{"formula": "Hf₄Ni₃Cu", "sg": "Pm", "xc": "DFT-PBEsol", "volume per atom [Å³ per atom]": 16}
{"formula": "Y4ScCu5", "sg": "P4/mmm", "xc": "MACE-MPA-0 (machine-learned potential)", "volume per atom [Å³ per atom]": 21}
{"formula": "Os₅Ru₄As₆", "sg": "R3", "xc": "DFT-PBEsol", "volume per atom [Å³ per atom]": 15}
{"formula": "NiV₂Se₄", "sg": "P-1", "xc": "DFT-r2SCAN", "volume per atom [Å³ per atom]": 17, "lab value": "NiV2Se4 (C2/m): volume 17.41 Å³/atom (diffraction)"}
{"formula": "ZrTiNi₄", "sg": "Cmmm", "xc": "PET-OMat-S (machine-learned potential)", "volume per atom [Å³ per atom]": 13}
{"formula": "InGa₅PAs₅", "sg": "Cm", "xc": "PET-OMat-S (machine-learned potential)", "volume per atom [Å³ per atom]": 24}
{"formula": "V3CrRh20", "sg": "Fmm2", "xc": "DFT-r2SCAN", "volume per atom [Å³ per atom]": 13}
{"formula": "Pt₅Ga₃", "sg": "Pbam", "xc": "DFT-HSE06", "volume per atom [Å³ per atom]": 15, "lab value": "Pt5Ga3 (Cmmm): volume 14.74 Å³/atom (diffraction)"}
{"formula": "Ni₂InZn", "sg": "I4/mmm", "xc": "DFT-PBEsol", "volume per atom [Å³ per atom]": 13}
{"formula": "CeHg", "sg": "Pm-3m", "xc": "DFT-PBEsol", "volume per atom [Å³ per atom]": 26, "lab value": "volume 27.61 Å³/atom (diffraction)"}
{"formula": "Cs₃KV₄N₈", "sg": "P-4m2", "xc": "DFT-PBEsol", "volume per atom [Å³ per atom]": 18}
{"formula": "Ba₂Mg₆Si₂Ge", "sg": "Amm2", "xc": "DFT-r2SCAN", "volume per atom [Å³ per atom]": 26}
{"formula": "TlHBr₂", "sg": "I4/mcm", "xc": "DFT-PBEsol", "volume per atom [Å³ per atom]": 27}
{"formula": "CoIn₄", "sg": "Pm-3m", "xc": "PET-OMat-S (machine-learned potential)", "volume per atom [Å³ per atom]": 25}
{"formula": "BaSr2PbO5", "sg": "P-42m", "xc": "MACE-MPA-0 (machine-learned potential)", "volume per atom [Å³ per atom]": 20}
{"formula": "Fe₂Pd₆Au", "sg": "Fmmm", "xc": "DFT-r2SCAN", "volume per atom [Å³ per atom]": 15}
{"formula": "Cs₃Rb₂CuBiSb", "sg": "R3m", "xc": "BLYP", "volume per atom [Å³ per atom]": 48}
{"formula": "Zr₃SSe₅", "sg": "Cm", "xc": "r2SCAN+D3(BJ)", "volume per atom [Å³ per atom]": 25}
{"formula": "Mn₇CrCo₄Ge₄", "sg": "P-43m", "xc": "DFT-PBEsol", "remark": "doubtful", "volume per atom [Å³ per atom]": 11}
{"formula": "Hf2Pt2AlSb", "sg": "I-42d", "xc": "r2SCAN+D3(BJ)", "volume per atom [Å³ per atom]": 20}
{"formula": "Hf₄RuRh₃", "sg": "I4/mmm", "xc": "DFT-PBEsol", "volume per atom [Å³ per atom]": 17}
{"formula": "Nb₂WMo₈", "sg": "C2/m", "xc": "DFT-PBEsol", "volume per atom [Å³ per atom]": 16}
{"formula": "CsK₂I₃", "sg": "P-3m1", "xc": "MACE-MPA-0 (machine-learned potential)", "volume per atom [Å³ per atom]": 50}
{"formula": "Mn₃GeC", "sg": "I4/mcm", "xc": "DFT-r2SCAN", "remark": "doubtful", "volume per atom [Å³ per atom]": 12, "lab value": "volume 11.68 Å³/atom (diffraction)"}